{"formula": "BaCO3", "sg": "Pnma", "xc": "DFT (LDA)", "lattice constant a [Å]": 6.160, "lattice constant b [Å]": 5.254, "lattice constant c [Å]": 8.854, "density [g/cm³]": 4.574, "mean distance to the nearest neighbour [Å]": 1.566, "shortest distance between two atoms [Å]": 1.287, "lab value": "a = 6.428, b = 5.316, c = 8.892 Å (diffraction, on the paper's own axes), density = 4.3 g/cm³ (synthetic)"}
{"formula": "rock-salt LuBi", "sg": "Fm-3m", "case": "(001) surface, 15.5 Å film", "xc": "DFT-PBE", "theoretical band gap [eV]": 0.00, "lab value": "bulk LuBi (Fm-3m): band gap = 0 eV (metallic, no gap)"}
{"formula": "WPBr", "sg": "R3m, No. 160", "xc": "DFT (LDA)", "theoretical band gap [eV]": 0.00}
{"formula": "NiFe", "sg": "Cccm", "case": "(001) surface, 8.7 Å film", "xc": "DFT-PBE", "mean distance to the nearest neighbour [Å]": 2.426, "distance between the film's outermost nuclei [Å]": 7.341, "shortest distance between two atoms [Å]": 2.379}
{"formula": "ordered Sc0.75In0.25N", "sg": "C2/m, No. 12", "xc": "DFT-PBEsol", "lattice constant a [Å]": 10.56, "lattice constant b [Å]": 3.206, "lattice constant c [Å]": 5.532, "density [g/cm³]": 5.497, "mean distance to the nearest neighbour [Å]": 2.221, "β of the conventional cell [°]": 99.73}
{"formula": "ordered ReNi2Ga0.5Al0.5", "sg": "C2/m, No. 12", "xc": "DFT-PBEsol", "shortest distance between two atoms [Å]": 2.469}
{"formula": "HfSnS3Se", "sg": "P3m1, No. 156", "case": "arsenic substituting for sulfur (As_S) (site 2 of 3), 1 out of 12", "xc": "PBE+D3(BJ)", "substitution energy [eV]": 2.76}
{"formula": "ordered InSe0.5S0.5", "sg": "R3m, No. 160", "case": "two-dimensional crystal, number of layers: 1", "xc": "PBE+D3", "mean electron effective mass [m_e]": 0.22}
{"formula": "GeBiSb3Se7", "sg": "P3m1, No. 156", "case": "neutral selenium on the antimony site (Se_Sb) (site 3 of 3), supercell size: 36 atoms", "xc": "r2SCAN+rVV10", "remark": "doubtful: the moment doesn't fit the electron count, so bands are partly filled on this k-mesh", "net spin moment of the cell [μB]": 0.741, "largest spin moment on one atom [μB]": 0.041}
{"formula": "GeO", "sg": "P4/nmm, No. 129", "xc": "HSE06@PBE", "theoretical widest gap near the Fermi level [eV]": 1.516, "theoretical gap between filled and empty levels [eV]": 1.516}
{"formula": "HfRu", "sg": "Cmmm, No. 65", "case": "silver substituting for ruthenium (Ag_Ru), -2% (110) epitaxial strain, dopant fraction 1/16", "xc": "DFT-PBEsol", "lattice constant a [Å]": 4.448, "lattice constant b [Å]": 4.644, "lattice constant c [Å]": 3.145, "mean distance from the doped site to its 14 nearest neighbours [Å]": 2.969, "change in volume per atom [%]": 0.611}
{"formula": "Ta2NbC3 (10-10)", "sg": "P-3m1, No. 164", "case": "10.9-Å-thick slab", "xc": "DFT (LDA)", "density of states within about 0.2 eV of the Fermi level [states/eV per atom]": 0.430}